Calculations on Zr on the vanadium site (Zr_V) in VO₂(R) (1 out of 8) with GGA-PBE yield an a-axis lattice constant of 4.616 Å, a c lattice constant of 2.906 Å, an average bond length at the dopant site (6 nearest neighbors) of 2.085 Å and a relative change in volume per atom of 3.832 %.
Calculations on TiNbO₄ (Cmmm, No. 65) with LDA yield a D(E) averaged from about 0.2 eV below to about 0.2 eV above E_F of 0.574 states/eV per atom.
With GGA-PBE, we obtain for B on the Si site (B_Si) (4-fold site) in ordered SnGe₀.₅Si₁.₅N₄ (Imm2, No. 44) (1 out of 6) (remark: doubtful: the moment doesn't fit the electron count, so bands are partly filled on this k-mesh) a total spin magnetic moment of the cell of 0.874 μ_B and a largest atomic spin magnetic moment of 0.251 μ_B.
Calculations on the neutral Pd vacancy (V_Pd) (site 1 of 2) in Pd₃Cu (I4/mmm, No. 139) (palladium-rich, 32 atoms/cell) with PET-MAD-S 1.6 (machine-learned potential) yield an E_form of 1.3 eV.
Calculations on ordered GaTe₀.₇₅S₀.₂₅ (Cm, No. 8) with LDA yield a harmonic mean of the directional hole effective masses of 0.305 m0.
Calculations on the neutral N vacancy (V_N) (next to 3 Al and 1 In) in InAl₂N₂P (P3m1, No. 156) (supercell size: 24 atoms) with r²SCAN yield an average outward displacement of the defect's nearest neighbors of 0.070 Å and a maximum atomic displacement in the host lattice of 0.362 Å.
With GGA-PBE, we obtain for a (11-20)-oriented surface of Li₂FCl (P3m1, No. 156) (14.2 Å thick layer) an E_vac − E_VBM of 7.4 eV.
Calculations on Ag substituting for Li in Li3NbS4 (P-43m) (1 in 12) with LDA yield a substitution energy E_sub of 1.7 eV.
With HSE06@PBE, we obtain for a (11-20)-oriented surface of ordered Mg₀.₂₅Zn₀.₇₅S (P3m1, No. 156) (5.7 Å thick layer) a calculated minimum direct band gap of 4.047 eV. Experimentally, Mg0.25Zn0.75S (alloy, P63mc) has a band gap of 3.95 eV (film, 300 K, optical transmission).
With r²SCAN, we obtain for Se substituting for Te in Pb3S2Te (P-3m1) (1 in 4) an a-axis lattice constant of 4.336 Å, a c lattice constant of 10.62 Å, an average bond length at the dopant site (6 nearest neighbors) of 3.128 Å and a relative change in volume per atom of -1.347 %.
Calculations on the (001) surface of stishovite (SiO2) (P42/mnm) (8.1 Å film) with PW91 yield a CBM depth below vacuum of 4.5 eV. In experiments on SiO2 (amorphous), the electron affinity is 0.9 eV (300 K, approximate).
Calculations on spinel CdAl₂O₄ (Fd-3m, No. 227) with MACE-MPA-0+D3(BJ) (machine-learned potential) yield an enthalpy of formation of -2.6 eV/atom. As measured, it has a formation enthalpy of -1917 kJ/mol (298 K, Kubaschewski's thermochemical tables).
With LDA, we obtain for a (11-20)-oriented surface of ilmenite-type LiAsO₃ (4.8 Å thick layer) (remark: doubtful) a calculated band gap E_g of 3.4 eV.
Calculations on a neutral Ca-on-Mg antisite in CaMgHf2P4 (P4/mmm) (64-atom cell, from the pure elements) with r²SCAN+D3(BJ) yield an E_form of -1.2 eV.
With optB88-vdW, we obtain for a (111)-oriented surface of cubic Mg₂Sn (3.9 Å thick layer) a surface energy γ of 0.6 J/m^2.
With GGA-PBE, we obtain for the neutral Ti vacancy (V_Ti) (next to 1 Hf, 3 Ti and 12 W) in ordered Hf₀.₂₅Zr₀.₂₅Ti₀.₅W₂ (P3m1, No. 156) (supercell size: 36 atoms) a D(E) averaged from about 0.4 eV below to about 0.4 eV above E_F of 0.737 states/eV per atom.